First-principles data

Formula & Symmetry & expt. & Method & Refractive index & n_max − n_min \\
\hline
tetragonal SnCdTl2Te4 & #121 & - & r²SCAN, of the electrons alone & 3.426 & 0.161 \\
LiSiBO4 & I-4 & - & HSE06, of the electrons alone, at long wavelengths & 1.600 & 0.009 \\
rhombohedral LaCs3F6 & #148 & - & r²SCAN, of the electrons alone, at long wavelengths & 1.457 & 0.002 \\
orthorhombic WTeSe & #62 & - & r²SCAN, of the electrons alone, at long wavelengths & 3.468 & 1.517 \\
rhombohedral Al15AsO24 & #146 & - & r²SCAN, of the electrons alone, at long wavelengths & 1.828 & 0.010 \\
cubic calcium hexafluorozirconate & - & - & r²SCAN, of the electrons alone, at long wavelengths & 1.378 & 0.000 \\
thallium indium disulfide-III & #194 & TlInS2 (C2/c): refractive index = 2.56 (in the basal plane, 300 K, Wemple-DiDomenico fit to the index from reflection and transmission) & r²SCAN, of the electrons alone, at long wavelengths & 2.964 & 0.357 \\
monoclinic PbRb2GeBr6 & #7 & - & r²SCAN, of the electrons alone, at long wavelengths & 1.954 & 0.123 \\
tetragonal NbCs3F8 & #121 & - & r²SCAN, of the electrons alone, at long wavelengths & 1.543 & 0.008 \\
tetragonal AlCs2H5 & #123 & - & r²SCAN, of the electrons alone, at long wavelengths & 1.738 & 0.113 \\
tetragonal Zr4Ca3SrO12 & #105 & - & PBEsol, of the electrons alone, at long wavelengths & 2.160 & 0.015 \\
orthorhombic thorium germanate & #63 & ThGeO4 (I41/amd): refractive index = 1.954 (at 589 nm, along c, polarizing microscope) & r²SCAN, of the electrons alone, at long wavelengths & 1.909 & 0.069 \\
tetragonal Ti2Sr2BaO7 & #139 & - & r²SCAN, of the electrons alone, at long wavelengths & 2.239 & 0.057 \\
Cs2HgF4 & I4/mmm & - & r²SCAN, of the electrons alone, at long wavelengths & 1.598 & 0.024 \\
monoclinic Ga2CdTe2Cl4 & #10 & - & r²SCAN, of the electrons alone, at long wavelengths & 2.192 & 0.405 \\
cubic cesium hexafluorogermanate & #225 & - & r²SCAN, of the electrons alone, at long wavelengths & 1.420 & 0.000 \\
orthorhombic lanthanum scandate & #74 & LaScO3 (Pnma): refractive index = 2.11 (film, ellipsometry at 400 nm) & r²SCAN, of the electrons alone, at long wavelengths & 2.161 & 0.079 \\
Ti2O3S & C2 & - & r²SCAN, of the electrons alone, at long wavelengths & 2.669 & 0.666 \\
orthorhombic lithium phosphate monobasic & #33 & - & r²SCAN, of the electrons alone, at long wavelengths & 1.496 & 0.017 \\
trigonal rubidium hexafluorotitanate & #164 & - & r²SCAN, of the electrons alone, at long wavelengths & 1.506 & 0.021 \\
TlLuSi2O7 & C2 & - & r²SCAN, of the electrons alone, at long wavelengths & 1.892 & 0.124 \\
LiZnP & F-43m & - & r²SCAN, of the electrons alone, at long wavelengths & 2.960 & 0.000 \\
monoclinic niobia & #3 & Nb2O5 (B, C2/c): refractive index = 2.64 (at 632.8 nm) & HSE06, of the electrons alone, at long wavelengths & 2.221 & 0.115 \\
AgRhS2 & C2/m & - & r²SCAN, of the electrons alone, at long wavelengths & 3.809 & 0.332 \\